PbHgSe2 in P3m1 | RPA@r2SCAN | formation energy from the elements: -0.4 eV atom⁻¹
FrK2AgAu2Sb2 in C2/m | PET-MAD-S 1.6+D3(BJ) (machine-learned potential) | formation energy from the elements: -0.5 eV atom⁻¹
Hf3Pt in Cmcm | HSE06 | volume: 21 Å3/atom
chalcopyrite ZnSnAs2, under uniaxial strain of +2.4% in the [110] direction | HSE06 | volume: 26 Å3/atom; vs lab value: unstrained ZnSnAs2 (I-42d): volume 25.04 Å³/atom (diffraction)
FePdNi in C2/m | r2SCAN+rVV10 | net spin moment: 1.4 Bohr magnetons per atom
Y3Co7Ru2 in R-3m | r2SCAN | formation energy from the elements: -0.1 eV atom⁻¹
HfMoNb in I4mm | PET-OMAD-S (machine-learned potential) (remark: doubtful: the cell is unstable against strain in DFT) | Voigt–Reuss–Hill shear modulus: 35.98 GPa | E_VRH: 99.39 GPa | ν_VRH: 0.381 | longitudinal sound velocity vl (polycrystalline): 4.053 km s⁻¹ | aggregate shear-wave velocity VS: 1.776 km s⁻¹ | θD from the mean sound velocity: 228.5 K
Cu2Al4AsPSe4 in C222 | HSE12s | calculated energy gap: 2.1 eV
Pd6AuIn2 in C2/m | PBEsol | volume: 16 Å3/atom
HfPdSb in P-62m | rMS-RPBEl | density of states within about 0.2 eV of the Fermi energy: 0.734 states/eV per atom
V4Cr in R-3m, under uniaxial strain of -1% in the [0001] direction | r2SCAN | density of states within about 0.2 eV of the Fermi energy: 1.350 states/eV per atom | elastic strain energy: 0.508 meV per atom | uniaxial stress (tension positive): -1.251 GPa
CdV2O6 in Amm2 | PBEsol | static k value: 14
Mn3CoGa4 in P4/mmm, ε_biax = -1% in the (110) plane | PET-OMat-S (machine-learned potential) | volume: 13 Å3/atom
pyrite-type PbO2, +1% (001) biaxial strain, out-of-plane dimension fixed | r2SCAN | elastic strain energy: 2.359 meV per atom | mean biaxial stress (tension positive): 3.334 GPa
C2HgN2Se2 in P2_1/c | rVV10 | average electron effective mass: 0.98 m_0
Nb4Mo2Co7 in R3m, +3.6% biaxial strain in the (0001) plane | PBEsol | calculated energy gap: 0.0 eV